Relaxed structures from a DFT study of interstitial Co in As2Te3 (C2/m)

They can include metastable forms and reference structures, such as a clean host or a free molecule. Learned potentials proposed many of the starting structures, and made any amorphous part.

A periodic cell (As20CoTe30, charge +3), relaxed in r2SCAN+rVV10:
51
Lattice="-0.8559 0 9.9521 7.3066 -10.0542 0.0239 7.3066 10.0542 0.0239" pbc="T T T"
Te 5.415 -6.037 0.368
Te 5.415 -2.008 0.372
Te 12.632 0.054 0.405
Te 5.326 1.959 0.384
Te 5.325 6.031 0.581
As 9.972 -4.021 1.173
As 2.936 -2.091 1.391
As 9.947 0.199 1.409
As 2.636 1.816 1.382
As 10.244 4.108 1.418
Te 7.43 -8.056 2.774
Te 7.428 0.011 2.78
Te 7.537 -4.023 2.914
Te 7.491 4.279 2.858
Te 7.489 7.78 2.857
Te 3.868 -4.023 3.318
Te 11.185 -2.019 3.28
Te 3.879 4.013 3.265
Co 5.44 6.027 3.26
Te 3.481 0.023 3.424
Te 10.783 1.99 3.455
As 0.958 0.013 4.234
As 8.257 1.997 4.264
As 8.779 -5.838 4.416
As 8.78 -2.21 4.414
As 8.798 6.031 4.451
As 5.15 6.028 5.574
As 5.335 -6.034 5.712
As 5.349 -2.011 5.719
As 12.513 0.002 5.677
As 5.214 2.004 5.666
Te 9.805 -4.023 6.303
Te 2.854 -2.006 6.557
Te 10.151 4.015 6.584
Te 10.056 -0.042 6.678
Te 2.752 2.046 6.657
Te 6.261 4.056 7.028
Te 6.259 8.003 7.018
Te 6.24 -8.067 7.21
Te 6.337 -4.028 7.213
Te 6.248 0.017 7.225
As 3.589 -4.02 8.473
As 3.635 -0.039 8.593
As 10.937 2.049 8.612
As 10.842 -1.781 8.679
As 3.533 3.789 8.656
Te 8.292 -6.082 9.557
Te 8.293 -1.97 9.557
Te 1.028 -0.116 9.574
Te 8.333 2.126 9.604
Te 8.412 6.034 9.601

A periodic cell (As20CoTe30, charge +3, atomic moments summing to 2 μB), relaxed in r2SCAN+rVV10 with forces of up to 0.12 eV/Å left:
51
Lattice="-0.8559 0 9.9521 7.3066 -10.0542 0.0239 7.3066 10.0542 0.0239" pbc="T T T"
Co 7.308 -4.022 0.026
Te 5.5 -5.975 0.325
Te 5.463 -2.052 0.315
Te 12.678 0.018 0.396
Te 5.376 2 0.365
Te 5.391 6.035 0.439
As 2.871 -2.089 1.371
As 10.215 4.103 1.397
As 10.165 0.098 1.48
As 2.854 1.905 1.451
As 10.249 -4.064 1.62
Te 7.478 4.035 2.644
Te 7.413 -8.094 2.68
Te 7.425 0.048 2.692
Te 7.466 8.014 2.663
Te 7.381 -4.016 2.786
Te 3.593 -4.034 3.36
Te 3.587 -0.02 3.358
Te 10.903 2.009 3.37
Te 10.918 -2.001 3.471
Te 3.599 4.005 3.46
As 8.389 -6.114 4.206
As 8.413 -1.935 4.209
As 1.09 -0.04 4.162
As 8.406 2.053 4.184
As 8.411 6.02 4.204
As 5.346 -6.109 5.793
As 5.372 -1.931 5.796
As 12.661 -0.041 5.842
As 5.36 2.05 5.813
As 5.344 6.045 5.795
Te 2.856 -1.997 6.519
Te 10.164 -4.01 6.641
Te 2.866 2.029 6.621
Te 10.149 4.011 6.555
Te 10.162 0.003 6.653
Te 6.377 -4.027 7.218
Te 6.335 -8.09 7.314
Te 6.346 0.053 7.319
Te 6.289 4.05 7.336
Te 6.28 8.027 7.354
As 3.509 -3.984 8.382
As 3.603 0.107 8.525
As 10.896 1.912 8.548
As 10.85 -2.091 8.629
As 3.58 4.101 8.605
Te 1.08 0.013 9.61
Te 8.38 1.99 9.632
Te 8.367 6.03 9.563
Te 8.297 -5.991 9.688
Te 8.258 -2.069 9.681

A periodic cell (As20CoTe30, charge +1), relaxed in r2SCAN+rVV10 with forces of up to 0.10 eV/Å left:
51
Lattice="-0.8559 0 9.9521 7.3066 -10.0542 0.0239 7.3066 10.0542 0.0239" pbc="T T T"
Te 5.408 -6.021 0.368
Te 5.416 -2.027 0.371
Te 12.704 0.035 0.405
Te 5.408 1.977 0.386
Te 5.455 6.038 0.447
As 10.228 -4.021 1.241
As 2.874 -2.035 1.384
As 10.168 4.038 1.402
As 10.146 0.032 1.511
As 2.849 1.97 1.488
Te 7.485 -8.022 2.668
Te 7.185 -4.025 2.746
Te 7.477 -0.02 2.664
Te 7.434 4.016 2.678
Te 7.442 8.056 2.676
Te 3.591 -4.026 3.429
Te 3.626 0.044 3.378
Te 10.923 1.962 3.404
Co 9.646 -4.025 3.478
Te 11.011 -1.868 3.471
Te 3.711 3.876 3.458
As 1.111 0.001 4.149
As 8.409 2.007 4.169
As 8.401 6.033 4.198
As 8.411 -5.969 4.277
As 8.403 -2.083 4.271
As 5.43 6.032 5.701
As 5.394 -6.066 5.78
As 5.388 -1.979 5.782
As 12.616 0.015 5.83
As 5.309 2 5.81
Te 10.106 -4.017 6.104
Te 2.89 -1.988 6.55
Te 10.202 4.001 6.564
Te 10.133 -0.01 6.726
Te 2.827 2.024 6.707
Te 6.374 -4.023 7.237
Te 6.332 -8.05 7.333
Te 6.336 0.002 7.33
Te 6.301 4.042 7.267
Te 6.297 8.025 7.266
As 3.531 -0.043 8.52
As 10.827 2.054 8.539
As 3.71 -4.024 8.576
As 3.66 3.878 8.648
As 10.963 -1.865 8.667
Te 1.042 -0.074 9.558
Te 8.337 2.082 9.574
Te 8.449 6.034 9.633
Te 8.388 -6.018 9.668
Te 8.383 -2.029 9.665

A periodic cell (As20CoTe30, charge +1, atomic moments summing to 1.8 μB), relaxed in r2SCAN+rVV10 with forces of up to 0.16 eV/Å left:
51
Lattice="-0.8559 0 9.9521 7.3066 -10.0542 0.0239 7.3066 10.0542 0.0239" pbc="T T T"
Te 5.395 6.033 0.326
Te 5.407 -6.017 0.441
Te 5.412 -2.024 0.436
Te 12.714 0.025 0.386
Te 5.413 1.989 0.351
As 10.142 -4.02 1.058
As 2.874 -2.046 1.408
As 2.904 1.939 1.435
As 10.174 4.053 1.433
As 10.2 0.072 1.462
Te 7.493 -8.02 2.71
Te 7.487 -0.031 2.713
Te 7.385 4.013 2.667
Te 7.391 8.058 2.667
Te 7.198 -4.027 2.791
Co 9.627 -4.022 3.362
Te 3.619 -0.01 3.389
Te 10.909 2.016 3.415
Te 3.541 -4.026 3.462
Te 11.054 -1.886 3.492
Te 3.75 3.899 3.473
As 1.106 -0.016 4.154
As 8.398 2.023 4.177
As 8.332 6.034 4.183
As 8.51 -6.082 4.298
As 8.511 -1.969 4.301
As 5.304 6.035 5.75
As 5.405 -6.037 5.805
As 5.401 -2.014 5.801
As 12.62 0.028 5.805
As 5.302 1.985 5.768
Te 10.085 -4.017 6.467
Te 2.908 -2.023 6.584
Te 10.217 4.033 6.608
Te 10.144 0.045 6.695
Te 2.827 1.965 6.666
Te 6.276 4.009 7.246
Te 6.336 -8.045 7.331
Te 6.381 -4.026 7.293
Te 6.334 0.001 7.316
Te 6.28 8.053 7.254
As 3.595 -0.044 8.544
As 3.634 3.917 8.522
As 3.679 -4.023 8.604
As 10.944 -1.902 8.555
As 10.892 2.053 8.576
Te 8.379 -6.088 9.575
Te 8.374 -1.955 9.572
Te 1.08 -0.04 9.595
Te 8.373 2.05 9.617
Te 8.428 6.03 9.608

A periodic cell (As20CoTe30, charge -1), relaxed in r2SCAN+rVV10 with forces of up to 0.14 eV/Å left:
51
Lattice="-0.8559 0 9.9521 7.3066 -10.0542 0.0239 7.3066 10.0542 0.0239" pbc="T T T"
Te 5.41 -2.006 0.304
Te 5.4 6.041 0.344
Te 5.307 -6.029 0.384
Te 12.647 -0.016 0.394
Te 5.311 2.014 0.366
As 2.763 2.024 1.298
As 10.066 3.997 1.349
As 10.251 -4.157 1.445
As 10.16 0.037 1.446
As 2.924 -2.008 1.479
Co 9.469 -2.102 2.163
Te 7.42 -8.029 2.756
Te 7.427 -3.851 2.805
Te 7.416 4.035 2.78
Te 7.566 8.051 2.79
Te 7.417 -0.131 2.854
Te 3.684 -4.025 3.371
Te 3.679 0.023 3.367
Te 10.893 1.986 3.425
Te 3.609 4.026 3.417
Te 11.6 -2.003 3.494
As 8.397 -5.977 4.191
As 1.217 0.055 4.237
As 8.392 1.982 4.223
As 8.702 -2.007 4.345
As 8.534 6.004 4.276
As 5.132 6.066 5.639
As 5.166 -2.012 5.724
As 12.465 -0.011 5.691
As 5.3 -6.083 5.798
As 5.318 2.058 5.8
Te 2.799 2.044 6.544
Te 9.999 -4.021 6.639
Te 2.709 -2.008 6.593
Te 10.013 0.013 6.647
Te 10.089 3.998 6.57
Te 6.218 8.04 7.117
Te 6.217 -3.995 7.238
Te 6.224 -0.031 7.247
Te 6.29 -8.044 7.305
Te 6.284 4.041 7.292
As 3.534 0.011 8.546
As 3.579 4.025 8.54
As 3.526 -4.043 8.556
As 10.818 -2.007 8.562
As 10.86 1.999 8.595
Te 8.302 -6.06 9.542
Te 8.258 -2.019 9.564
Te 1.01 -0.024 9.599
Te 8.296 2.056 9.553
Te 8.315 6.058 9.637

A periodic cell (As20CoTe30, charge -1, atomic moments summing to 1.7 μB), relaxed in r2SCAN+rVV10 with forces of up to 0.28 eV/Å left:
51
Lattice="-0.8559 0 9.9521 7.3066 -10.0542 0.0239 7.3066 10.0542 0.0239" pbc="T T T"
Te 5.511 -5.955 0.303
Te 5.486 -1.959 0.437
Te 12.664 -0.042 0.41
Te 5.306 2.087 0.437
Te 5.199 6.042 0.522
As 2.728 1.957 1.341
As 10.299 4.114 1.319
As 2.947 -2.08 1.358
As 10.102 -0.027 1.376
As 9.93 -4.063 1.713
Te 7.259 -8.172 2.421
Te 7.356 7.918 2.527
Te 7.385 0.195 2.639
Te 7.466 4.075 2.618
Te 7.267 -3.855 3.062
Te 3.593 -3.936 3.372
Te 10.776 -1.957 3.449
Te 3.438 0.038 3.393
Te 10.98 2.057 3.382
Te 3.421 4.01 3.426
As 0.888 -0.067 3.953
As 8.462 2.128 4.138
As 8.385 6.055 4.131
As 8.266 -1.741 4.24
As 8.449 -6.85 4.432
Co 7.144 -5.153 5.231
As 5.368 -6.628 5.518
As 5.457 -1.691 5.796
As 5.328 6.03 5.848
As 12.741 -0.154 5.922
As 5.371 2.151 5.902
Te 2.946 -1.901 6.536
Te 10.099 -4 6.582
Te 10.223 0.027 6.586
Te 10.365 4.089 6.554
Te 2.888 2.021 6.675
Te 6.453 -3.728 7.141
Te 6.462 -8.208 7.34
Te 6.404 0.199 7.395
Te 6.343 4.135 7.403
Te 6.324 7.932 7.426
As 3.78 -3.992 8.323
As 3.666 0.035 8.639
As 10.987 1.966 8.6
As 10.773 -2.092 8.653
As 3.475 4.081 8.675
Te 1.075 -0.008 9.5
Te 8.519 6.045 9.5
Te 8.241 -5.993 9.633
Te 8.272 -1.936 9.649
Te 8.455 2.095 9.559

A periodic cell (As20CoTe30, atomic moments summing to 1 μB), relaxed in r2SCAN+rVV10 with forces of up to 0.13 eV/Å left:
51
Lattice="-0.8559 0 9.9521 7.3066 -10.0542 0.0239 7.3066 10.0542 0.0239" pbc="T T T"
Te 5.411 2.001 0.346
Te 5.425 -6.036 0.384
Te 5.433 -2.012 0.389
Te 12.712 0.011 0.379
Te 5.352 6.037 0.392
As 10.096 -4.022 1.172
As 2.89 -2.03 1.376
As 10.188 4.038 1.392
As 10.211 0.008 1.538
As 2.911 1.995 1.513
Te 7.437 3.998 2.649
Te 7.442 8.075 2.649
Te 7.531 -8.003 2.715
Te 7.521 -0.038 2.716
Te 7.116 -4.025 2.816
Te 3.655 -0.004 3.373
Te 10.947 2.012 3.392
Te 3.567 -4.024 3.454
Co 9.579 -4.024 3.463
Te 11.061 -1.907 3.492
Te 3.765 3.918 3.475
As 1.145 -0.005 4.15
As 8.44 2.016 4.176
As 8.363 6.034 4.16
As 8.476 -5.977 4.307
As 8.458 -2.078 4.303
As 5.304 6.033 5.729
As 5.409 -6.055 5.79
As 5.4 -1.993 5.79
As 12.602 0.006 5.803
As 5.292 2.011 5.774
Te 10.06 -4.015 6.367
Te 2.904 -2.01 6.565
Te 10.218 4.021 6.583
Te 10.119 0.021 6.673
Te 2.814 1.984 6.659
Te 6.278 4.034 7.243
Te 6.275 8.029 7.247
Te 6.339 -8.071 7.306
Te 6.398 -4.024 7.262
Te 6.342 0.027 7.292
As 3.555 -0.03 8.525
As 10.85 2.032 8.546
As 3.7 -4.024 8.592
As 10.925 -1.903 8.615
As 3.621 3.918 8.587
Te 8.368 -6.085 9.621
Te 8.36 -1.963 9.62
Te 1.072 -0.037 9.588
Te 8.367 2.05 9.609
Te 8.442 6.034 9.595

A periodic cell (As20CoTe30, charge +2, atomic moments summing to 1.1 μB), relaxed in r2SCAN+rVV10 with forces of up to 0.13 eV/Å left:
51
Lattice="-0.8559 0 9.9521 7.3066 -10.0542 0.0239 7.3066 10.0542 0.0239" pbc="T T T"
Te 5.448 -6.034 0.369
Te 5.437 -2.021 0.38
Te 12.66 0.012 0.381
Te 5.336 2.004 0.354
Te 5.345 6.039 0.536
As 10.042 -3.999 1.267
As 2.95 -2.074 1.403
As 10.065 0.129 1.419
As 2.731 1.88 1.401
As 10.258 4.075 1.416
Te 7.494 -8.044 2.827
Te 7.479 0.007 2.79
Te 7.512 4.178 2.818
Te 7.498 7.845 2.825
Te 7.517 -4.028 2.862
Te 11.062 -1.939 3.329
Te 3.815 3.957 3.313
Co 5.394 6.042 3.266
Te 3.847 -4.034 3.351
Te 3.578 0.001 3.42
Te 10.899 2.001 3.429
As 1.066 -0.016 4.244
As 8.616 -2.09 4.316
As 8.395 2.018 4.26
As 8.696 -5.881 4.38
As 8.739 6.018 4.37
As 5.095 6.027 5.584
As 5.354 -6.049 5.741
As 5.348 -1.997 5.741
As 12.56 0.011 5.724
As 5.241 2 5.694
Te 9.841 -4.028 6.385
Te 2.862 -2.006 6.57
Te 10.175 4.009 6.594
Te 10.083 -0.017 6.676
Te 2.766 2.013 6.657
Te 6.259 4.072 7.053
Te 6.264 7.988 7.059
Te 6.298 -8.078 7.241
Te 6.348 -4.022 7.22
Te 6.283 0.027 7.243
As 3.62 -4.021 8.499
As 10.87 -1.841 8.629
As 3.629 -0.026 8.593
As 10.932 2.038 8.602
As 3.53 3.859 8.597
Te 8.321 -6.063 9.618
Te 8.338 -1.981 9.599
Te 1.058 -0.101 9.583
Te 8.368 2.107 9.594
Te 8.435 6.028 9.619

A periodic cell (As20CoTe30, charge +2, atomic moments summing to 2.7 μB), relaxed in r2SCAN+rVV10:
51
Lattice="-0.8559 0 9.9521 7.3066 -10.0542 0.0239 7.3066 10.0542 0.0239" pbc="T T T"
Te 5.339 1.981 0.338
Te 5.418 -6.028 0.377
Te 5.437 -2.017 0.378
Te 12.647 0.027 0.364
Te 5.352 6.03 0.389
As 10.042 -4.071 1.175
As 2.942 -2.081 1.373
As 10.07 0.17 1.409
As 2.76 1.846 1.376
As 10.23 4.088 1.404
Te 7.503 -8.019 2.82
Te 7.504 -0.026 2.848
Te 7.469 4.155 2.779
Te 7.486 7.925 2.76
Te 7.536 -4.01 2.881
Co 5.291 6.095 3.197
Te 3.753 -4.02 3.347
Te 11.1 -1.877 3.414
Te 3.584 -0.016 3.392
Te 10.878 2.036 3.433
Te 3.783 3.932 3.371
As 1.104 -0.01 4.226
As 8.398 2.025 4.257
As 8.615 6.047 4.306
As 8.627 -5.954 4.35
As 8.644 -2.106 4.397
As 12.495 0 5.706
As 5.194 1.989 5.666
As 5.048 6.024 5.678
As 5.361 -6.04 5.759
As 5.366 -2.017 5.767
Te 9.839 -4.022 6.487
Te 2.861 -2.023 6.557
Te 2.738 1.967 6.635
Te 10.174 4.038 6.588
Te 10.033 0.035 6.657
Te 6.182 4.029 7.091
Te 6.194 8.014 7.094
Te 6.264 -8.072 7.24
Te 6.267 0.017 7.24
Te 6.344 -4.031 7.266
As 3.621 -4.025 8.514
As 10.84 -1.857 8.597
As 3.625 -0.045 8.56
As 10.922 2.045 8.581
As 3.534 3.842 8.566
Te 8.294 -6.104 9.584
Te 8.318 -1.97 9.621
Te 1.06 -0.081 9.577
Te 8.355 2.088 9.598
Te 8.41 6.035 9.582

A periodic cell (As20CoTe30, charge +3), relaxed in r2SCAN+rVV10:
51
Lattice="-0.8559 0 9.9521 7.3066 -10.0542 0.0239 7.3066 10.0542 0.0239" pbc="T T T"
Te 5.43 -5.919 0.337
Te 5.329 -1.957 0.383
Te 12.67 0.013 0.379
Te 5.399 1.917 0.434
Te 5.501 5.927 0.467
As 10.081 -0.014 1.033
As 2.794 1.953 1.348
As 10.249 -4.321 1.419
As 2.811 -1.965 1.422
As 10.192 4.146 1.453
Te 7.407 -7.996 2.692
Te 7.364 8.058 2.715
Te 7.559 4.006 2.845
Te 7.449 -3.975 2.955
Te 7.546 0.03 3.008
Te 3.592 -3.943 3.378
Te 3.506 0.044 3.411
Te 3.603 4.005 3.362
Te 11.174 1.982 3.462
Te 11.18 -2.012 3.659
As 1 0.025 4.183
As 8.403 -6.054 4.306
As 8.405 6.082 4.261
As 8.563 -1.993 4.437
As 8.65 2.032 4.44
As 4.932 -6.38 5.319
As 4.848 6.323 5.472
As 5.066 -1.912 5.585
As 12.323 -0.112 5.685
As 5.657 2.043 5.771
Te 3.083 2.058 6.478
Te 2.645 -1.98 6.626
Te 9.958 4.021 6.635
Te 9.851 0.061 6.696
Te 9.811 -3.98 6.759
Co 8.291 -1.937 6.768
Te 6.115 -8.039 7.015
Te 6.341 -3.756 6.964
Te 6.178 7.996 7.083
Te 6.303 -0.192 7.222
Te 6.377 4.027 7.307
As 3.667 -3.878 8.549
As 3.5 -0.062 8.523
As 10.934 2.218 8.578
As 3.841 3.791 8.578
As 11.14 -2.163 8.818
Te 8.404 -2.104 9.407
Te 1.02 0.029 9.531
Te 8.425 -6.083 9.591
Te 8.338 2.075 9.634
Te 8.433 6.047 9.601

A periodic cell (As20CoTe30, charge +2, atomic moments summing to 1.1 μB), relaxed in r2SCAN+rVV10 with forces of up to 0.10 eV/Å left:
51
Lattice="-0.8559 0 9.9521 7.3066 -10.0542 0.0239 7.3066 10.0542 0.0239" pbc="T T T"
Te 5.383 -6.085 0.353
Te 5.43 -2.035 0.359
Te 5.467 2.01 0.427
Te 5.379 6.106 0.396
Te 12.848 0.016 0.552
As 10.095 -4.11 1.476
As 2.898 -1.993 1.458
As 10.214 -0.01 1.458
As 2.928 1.989 1.48
As 10.124 4.021 1.453
Te 7.448 -4.078 2.684
Te 7.425 0.001 2.684
Te 7.53 -8.097 2.774
Te 7.498 4.071 2.756
Te 7.567 8.059 2.847
Te 10.926 1.99 3.319
Te 10.873 -2.036 3.391
Te 3.741 0.031 3.444
Te 3.73 -4.116 3.496
Te 3.621 4.091 3.451
As 8.42 -6.037 4.238
As 8.4 -1.995 4.204
As 8.463 1.951 4.221
As 1.274 0.012 4.311
As 8.531 6.004 4.29
As 5.242 -6.046 5.738
As 5.259 -2.046 5.733
As 12.382 -0.065 5.683
As 5.344 2.031 5.802
As 5.43 6.02 5.837
Te 9.69 0.006 6.46
Te 10.203 -4.023 6.613
Te 2.816 -2.003 6.642
Te 2.861 2.065 6.647
Te 10.088 3.937 6.661
Te 6.251 -8.216 7.155
Te 6.283 -4.063 7.212
Te 6.3 -0.021 7.234
Te 6.381 8.136 7.209
Te 6.368 4.016 7.343
Co 11.701 -0.305 7.987
As 3.613 -4.013 8.615
As 10.619 -2.29 8.631
As 3.644 -0.014 8.568
As 10.797 2.11 8.627
As 3.655 3.948 8.659
Te 8.393 -6.126 9.64
Te 8.221 -2.074 9.644
Te 1.129 -0.005 9.73
Te 8.323 2.025 9.658
Te 8.379 6.133 9.661

A periodic cell (As20CoTe30, atomic moments summing to 1.1 μB), relaxed in r2SCAN+rVV10 with forces of up to 0.14 eV/Å left:
51
Lattice="-0.8559 0 9.9521 7.3066 -10.0542 0.0239 7.3066 10.0542 0.0239" pbc="T T T"
Te 5.365 -2.001 0.362
Te 5.359 2.007 0.362
Te 5.373 -5.959 0.509
Te 12.62 -0.005 0.51
Te 5.365 5.95 0.524
As 2.835 -2.036 1.443
As 2.827 2.037 1.433
As 10.084 -4.005 1.52
As 10.092 3.996 1.521
As 9.87 -0.008 1.612
Te 7.462 -8.08 2.676
Te 7.477 8.07 2.696
Te 7.354 -0.009 2.787
Te 7.438 -3.909 2.873
Te 7.463 3.912 2.898
Te 3.539 -4.008 3.426
Te 11.043 -1.989 3.405
Te 3.665 0.006 3.354
Te 11.058 1.975 3.414
Te 3.513 4.011 3.434
As 8.32 -6.046 4.235
As 1.169 0.002 4.202
As 8.355 6.044 4.258
As 8.782 -2.267 4.672
As 8.799 2.257 4.682
Co 8.361 -0.005 5.101
As 5.131 -2.067 5.654
As 5.162 2.073 5.661
As 5.179 -6.101 5.784
As 12.583 -0.002 5.85
As 5.194 6.095 5.792
Te 9.988 -3.982 6.63
Te 2.697 -2.022 6.609
Te 2.722 2.026 6.605
Te 9.97 3.984 6.625
Te 6.353 -0.002 6.918
Te 10.131 -0.01 6.86
Te 6.191 -4.014 7.178
Te 6.207 4.014 7.197
Te 6.26 -8.033 7.282
Te 6.266 8.031 7.29
As 3.424 0.004 8.472
As 3.579 -3.976 8.724
As 3.574 3.979 8.719
As 10.877 -2.036 8.797
As 10.871 2.016 8.8
Te 1.002 0 9.589
Te 8.329 -6.017 9.69
Te 8.314 -2.014 9.686
Te 8.308 2.009 9.696
Te 8.331 6.011 9.706

A periodic cell (As20CoTe30, atomic moments summing to 1.1 μB), relaxed in r2SCAN+rVV10 with forces of up to 0.14 eV/Å left:
51
Lattice="-0.8559 0 9.9521 7.3066 -10.0542 0.0239 7.3066 10.0542 0.0239" pbc="T T T"
Te 5.398 5.98 0.349
Te 5.383 -6.05 0.426
Te 5.388 -2.037 0.378
Te 12.685 -0.025 0.393
Te 5.384 1.984 0.373
As 10.167 -4.034 1.327
As 2.851 1.906 1.304
As 2.857 -2.035 1.395
As 10.13 0.038 1.362
As 10.256 4.033 1.53
Te 7.437 -8.044 2.781
Te 7.467 -4.062 2.782
Te 7.498 -0.027 2.836
Te 7.487 8.021 2.795
Te 7.368 4.037 3.065
Te 3.59 3.953 3.256
Te 3.68 -4.025 3.416
Te 11.024 -2.019 3.388
Te 3.665 -0.008 3.405
Te 10.981 1.983 3.436
As 8.523 -2.082 4.243
As 1.175 0.017 4.214
As 8.445 -6.061 4.281
As 8.543 1.925 4.344
As 8.542 6.092 4.342
Co 5.44 4.202 4.895
As 4.939 6.377 5.355
As 5.193 1.967 5.675
As 5.273 -6.068 5.826
As 5.415 -2.061 5.85
As 12.678 0.012 5.857
Te 9.986 -4.034 6.647
Te 2.898 -2.037 6.592
Te 10.167 -0.034 6.613
Te 2.75 1.993 6.625
Te 10.082 3.985 6.656
Te 6.363 3.883 7.226
Te 6.284 7.967 7.201
Te 6.345 -0.047 7.296
Te 6.281 -8.031 7.364
Te 6.286 -4.105 7.363
As 3.652 -0.022 8.548
As 3.706 4.007 8.469
As 3.567 -4.015 8.584
As 10.93 -2.034 8.579
As 10.876 1.966 8.602
Te 1.069 -0.096 9.536
Te 8.41 -6.064 9.577
Te 8.353 -1.992 9.563
Te 8.361 2.007 9.661
Te 8.361 5.991 9.666

A periodic cell (As20CoTe30, charge -1), relaxed in r2SCAN+rVV10 with forces of up to 0.10 eV/Å left:
51
Lattice="-0.8559 0 9.9521 7.3066 -10.0542 0.0239 7.3066 10.0542 0.0239" pbc="T T T"
Te 5.367 -6.12 0.338
Te 5.522 -2.113 0.331
Te 5.523 2.086 0.303
Te 5.3 6.012 0.405
Te 12.615 0.031 0.464
As 3.007 -1.937 1.263
As 2.977 1.942 1.425
As 10.169 4.085 1.436
As 9.964 -3.99 1.541
As 10.051 0.067 1.464
Te 7.413 -4.105 2.695
Te 7.36 0.061 2.661
Te 7.512 8.019 2.693
Te 7.475 4.088 2.76
Te 7.578 -8.097 2.92
Te 3.757 -0.032 3.339
Te 3.699 -4.071 3.375
Te 10.779 -2.018 3.425
Te 10.868 1.963 3.396
Te 3.818 3.936 3.492
As 8.247 -2.052 4.127
As 8.389 2.035 4.222
As 8.523 6.12 4.231
As 1.281 -0.079 4.261
As 8.72 -6.257 4.518
As 5.083 -6.089 5.651
As 5.38 -2.17 5.701
As 12.527 -0.08 5.793
As 5.138 2.054 5.772
As 5.258 6.084 5.815
Te 10.024 -3.922 6.572
Te 2.892 -2.015 6.55
Te 10.032 -0.088 6.61
Te 2.046 2.005 6.634
Te 9.952 3.973 6.615
Te 6.483 -0.157 6.978
Te 6.086 -8.087 7.228
Te 6.283 -4.231 7.166
Te 6.232 3.978 7.231
Te 6.273 8.044 7.314
Co 4.188 2.573 7.778
As 3.987 0.252 8.409
As 10.731 2.008 8.52
As 3.673 -4.002 8.576
As 3.198 4.423 8.576
As 10.861 -1.913 8.745
Te 1.357 0.048 9.469
Te 8.227 2.013 9.631
Te 8.439 6.046 9.599
Te 8.161 -6.043 9.748
Te 8.325 -2.074 9.688

A periodic cell (As20CoTe30, charge -1), relaxed in r2SCAN+rVV10:
51
Lattice="-0.8559 0 9.9521 7.3066 -10.0542 0.0239 7.3066 10.0542 0.0239" pbc="T T T"
Te 5.415 -2.046 0.345
Te 5.421 2.036 0.344
Te 5.48 -6.022 0.377
Te 12.709 -0.006 0.374
Te 5.491 6.013 0.374
As 10.052 -0.007 0.999
As 2.871 -2.035 1.372
As 2.879 2.019 1.369
As 10.311 -3.996 1.514
As 10.302 3.973 1.52
Te 6.954 -0.008 2.609
Te 7.469 -7.975 2.699
Te 7.538 -3.957 2.697
Te 7.534 3.947 2.706
Te 7.465 7.968 2.706
Co 9.412 -0.009 3.124
Te 3.698 -4.044 3.359
Te 3.703 4.033 3.363
Te 11.004 -1.981 3.522
Te 3.556 -0.003 3.457
Te 10.998 1.969 3.517
As 1.061 -0.004 4.145
As 8.512 -5.962 4.197
As 8.363 -1.807 4.179
As 8.361 1.788 4.182
As 8.512 5.951 4.203
As 5.244 -6.032 5.681
As 12.583 -0.004 5.719
As 5.251 6.024 5.68
As 5.332 -1.999 5.768
As 5.338 1.983 5.769
Te 10.1 -4.023 6.618
Te 2.844 -2.021 6.575
Te 2.849 2.015 6.576
Te 10.092 4.014 6.616
Te 10.155 -0.004 6.673
Te 6.298 -8.014 7.154
Te 6.311 -4.052 7.185
Te 6.321 4.041 7.18
Te 6.301 8.01 7.154
Te 6.323 -0.007 7.292
As 3.566 -4.042 8.521
As 11 -2.045 8.538
As 10.996 2.029 8.539
As 3.578 4.025 8.516
As 3.639 -0.01 8.601
Te 8.406 -2.121 9.497
Te 8.402 2.106 9.495
Te 8.414 -6.018 9.635
Te 1.076 -0.004 9.601
Te 8.401 6.004 9.639

A periodic cell (As20CoTe30, atomic moments summing to 1 μB), relaxed in r2SCAN+rVV10:
51
Lattice="-0.8559 0 9.9521 7.3066 -10.0542 0.0239 7.3066 10.0542 0.0239" pbc="T T T"
Te 5.433 -6.031 0.337
Te 5.441 6.023 0.338
Te 5.416 -2.027 0.353
Te 12.658 -0.005 0.36
Te 5.421 2.014 0.353
As 10.073 -0.006 1.046
As 2.876 -2.012 1.366
As 2.882 2.003 1.367
As 10.261 -4.041 1.489
As 10.254 4.026 1.492
Te 7.457 -8.013 2.674
Te 7.518 -3.982 2.682
Te 7.071 -0.009 2.687
Te 7.513 3.973 2.687
Te 7.454 8.006 2.679
Te 3.669 -4.033 3.342
Co 9.526 -0.009 3.283
Te 3.672 4.02 3.344
Te 3.572 -0.008 3.431
Te 11.046 -2.081 3.506
Te 11.038 2.068 3.501
As 1.077 -0.004 4.148
As 8.475 -6.01 4.167
As 8.413 -1.94 4.207
As 8.405 1.92 4.204
As 8.474 5.997 4.171
As 5.282 -6.035 5.73
As 12.602 -0.004 5.71
As 5.286 6.025 5.735
As 5.362 -2.017 5.772
As 5.365 2.003 5.772
Te 2.868 -2.022 6.546
Te 10.107 -0.006 6.504
Te 2.872 2.013 6.549
Te 10.113 -4.055 6.634
Te 10.11 4.042 6.629
Te 6.273 -8.054 7.206
Te 6.325 -4.05 7.248
Te 6.331 4.033 7.248
Te 6.277 8.047 7.206
Te 6.35 -0.008 7.261
As 3.562 -4.024 8.508
As 10.942 -2.088 8.523
As 10.939 2.079 8.526
As 3.571 4.014 8.512
As 3.662 -0.007 8.58
Te 8.37 -2.081 9.536
Te 8.365 2.067 9.539
Te 8.38 -6.041 9.605
Te 1.105 -0.005 9.575
Te 8.373 6.029 9.606
